In experiments on NbB (Cmcm), the band gap is 0 eV (a metal, no gap). Calculations on CrB-type niobium monoboride with r2SCAN yield a computed band gap of 0.00 eV. Experiment gives unstrained C2H8FN4O4P (Cc) a volume of 9.40 Å³/atom (120 K, diffraction). With r²SCAN+rVV10, we obtain for C2H8FN4O4P in Cc, monoclinic (-0.5% uniaxial strain along [001]) a volume of 8.9 A^3/atom. With BEEF-vdW, we obtain for SnCu2SbBi2 in Cm a volume of 26.0 A^3/atom. With r2SCAN, we obtain for SnNb2O6 in C2/c (-3.6% uniaxial strain along [100], other dimensions held) a computed minimum direct band gap of 1.868 eV. Calculations on the zirconium vanadium selenide ZrV2Se4 in Cm, monoclinic with MACE-MPA-0 (machine-learned potential) yield a volume of 20.7 A^3/atom. Calculations on Mg3ZnPb2S4Se2 in P1 with r²SCAN-L yield a reciprocal of the direction-averaged inverse hole effective mass of 1.212 m₀. In the lab, unstrained Ca3GeO (Pm-3m) shows a volume of 21.14 Å³/atom (diffraction). With PET-OMAD-S (machine-learned potential), we obtain for cubic antiperovskite Ca3GeO in Pm-3m (+3% biaxial strain in the (001) plane) a volume of 21.3 A^3/atom. With PBEsol, we obtain for Ti3Co3Si2Ge in P-6, hexagonal a computed band gap of 0.00 eV. With r2SCAN, we obtain for the sodium nickel chloride Na2NiCl5 in I4mm, tetragonal a computed band gap of 0.75 eV. Calculations on the chromium zirconium sulfide Cr2ZrS4 in C2/m, monoclinic (spins ferromagnetic) with PBEsol yield a heat of formation of -1.00 eV/atom. Calculations on Hg4Zn4SeSTe6 in P1, triclinic (+3.6% biaxial strain in the (001) plane, other dimensions held) with HSE06 yield a computed band gap of 0.41 eV. Calculations on the Nb-W-Ir compound NbWIr6 in P-6m2, hexagonal with PBEsol yield a N(E) within ~0.2 eV of EF of 0.448 states/eV per atom. With LDA, we obtain for Ge8SiC7 in P3m1, trigonal (at 1 GPa) a volume of 12.7 A^3/atom. Calculations on In2CS in I-42d (+4.5% uniaxial strain along [110], other dimensions held) with PBEsol yield a reciprocal of the direction-averaged inverse hole effective mass of 0.115 m₀, a median optical transition energy of 3.936 eV, an E_strain of 16.61 meV/atom and a σ (uniaxial, tension positive) of 5.668 GPa. Calculations on the Rh-Pt compound RhPt3 in P4/nmm, tetragonal with PBEsol yield a heat of formation of -0.01 eV/atom. With PBEsol, we obtain for Ba3SSe2 in Immm, orthorhombic (+1.5% shear strain between [001] and [100]) (remark: doubtful) an electron effective mass of 0.41 m₀.